ZrSiTe (space group P4/nmm)
functional: DFT (LDA)
compression modulus: 64 GPa
measured: bulk modulus = 40.9 GPa (single crystal, high-pressure single-crystal X-ray diffraction)